Computed values

PBE+D3(BJ) predicts that Cd₂HgS₂Se [No. 156] ((0001) biaxial strain, ε = -0.8%) (remark: without LO-TO splitting) has a highest phonon wavenumber at q = 0 (without LO–TO splitting) of 291 cm⁻¹.

PBEsol gives B₃InP₄ [No. 115] (remark: without LO-TO splitting) a highest phonon wavenumber at q = 0 (without LO–TO splitting) of 728 cm⁻¹.

PBEsol predicts that HfZrO₄ [No. 115] (+2.4% [001] uniaxial strain, lateral dimensions fixed) (remark: without LO-TO splitting) has a highest phonon wavenumber at q = 0 (without LO–TO splitting) of 654 cm⁻¹.

MACE-MPA-0 (machine-learned potential) predicts that Cs₂BaSnBr₅Cl [No. 38] (remark: without LO-TO splitting) has a highest phonon wavenumber at q = 0 (without LO–TO splitting) of 197 cm⁻¹.

PBE gives Ga2AlAs3 [I-4m2] (remark: without LO-TO splitting) a highest phonon wavenumber at q = 0 (without LO–TO splitting) of 363 cm⁻¹.

PET-OMat-S (machine-learned potential) gives Pd₈GeSi₇ [No. 6] (remark: without LO-TO splitting) a highest phonon wavenumber at q = 0 (without LO–TO splitting) of 358 cm⁻¹.

PET-MAD-S 1.6 (machine-learned potential) gives β-MoGe₂ [No. 139] (remark: without LO-TO splitting) a highest phonon wavenumber at q = 0 (without LO–TO splitting) of 253 cm⁻¹.

LDA predicts that Hg2STe [P-4m2] (remark: without LO-TO splitting) has a highest phonon wavenumber at q = 0 (without LO–TO splitting) of 224 cm⁻¹.

EAM (force field) gives FeCoPd [P3m1] (remark: without LO-TO splitting) a highest phonon wavenumber at q = 0 (without LO–TO splitting) of 260 cm⁻¹.

PET-OMat-S (machine-learned potential) gives MnFe₆Pt₂Co [No. 99] (remark: without LO-TO splitting) a highest phonon wavenumber at q = 0 (without LO–TO splitting) of 286 cm⁻¹.

GFN1-xTB (tight binding) gives brookite TiO₂ [No. 61] (remark: without LO-TO splitting) a highest phonon wavenumber at q = 0 (without LO–TO splitting) of 743 cm⁻¹. In the lab, TiO2 (rutile, P42/mnm) shows a highest zone-centre phonon of 826 cm⁻¹ (Raman).

SevenNet-l3i5 (machine-learned potential) predicts that ZrN [No. 225] (with the lattice vectors of TiN) (remark: without LO-TO splitting) has a highest phonon wavenumber at q = 0 (without LO–TO splitting) of 696 cm⁻¹.